Calculated properties

Within rev-vdW-DF2, CaMgAl [P-62m] (remark: doubtful: it includes the strain energy of another functional's geometry) is found to have a ΔE_f of -0.2 eV/atom.
Within HSE12s, BaCaAg4Sn4 [Cmmm, #65] is found to have a calculated band gap of 0.0 eV.
V4NiZn [P4/mmm, #123] was studied in PBEsol (remark: doubtful: the cell is unstable against strain in DFT), where its elastic stiffness constant C11 equals 285.8 GPa, its elastic stiffness constant C12 equals 149.2 GPa, its elastic stiffness constant C13 equals 127.2 GPa, its elastic stiffness constant C33 equals 322.2 GPa and its elastic stiffness constant C44 equals 87.09 GPa.
Sr2BiI [R-3m, #166] was studied in PBEsol (remark: doubtful), where its static k value equals 14.
SbCl2Br [P1, #1] was studied in rVV10, where its ΔE_f equals -1.0 eV/atom.
Experiment gives InAs (wurtzite, P63mc) a band gap of 0.44 eV (nanostructure, 300 K, polarized photocurrent spectroscopy). wurtzite indium arsenide (uniaxial [0001] strain of +1.6%, laterally clamped) was studied in SCAN0, where its calculated lowest direct bandgap equals 1.165 eV.
Within r2SCAN, NiRu2 [P-3m1, #164] is found to have an in-plane ρ_0 × λ (⊥ c) of 3.898 10⁻¹⁶ Ω m² and a ρλ along the c-axis of 5.617 10⁻¹⁶ Ω m².
As measured, unstrained RbCeS2 (R-3m) has a volume of 29.77 Å³/atom (293 K, diffraction). RbCeS2 [R-3m, #166] (under uniaxial strain of -1.2% in the [1-100] direction) was studied in MACE-MPA-0 (machine-learned potential), where its average volume per atom equals 30 Å³ per atom.
Hf3MoSi2 [P2/m] was studied in optB88-vdW (remark: doubtful: the average over energy may be far from the value at the Fermi level itself, and can even change the other way), where its density of states within about 0.4 eV of the Fermi energy equals 0.570 states/eV per atom.
Within WC, Y2In2AlN5 [R-3m, #166] is found to have a m_e* of 0.38 m₀.
Within PBEsol, CdGa4Sb4Se [R3m] is found to have an average volume per atom of 28 Å³ per atom.
Within M06-SX, Ag6InSb [P-6m2, #187] is found to have a density of states within about 0.2 eV of the Fermi energy of 0.178 states/eV per atom.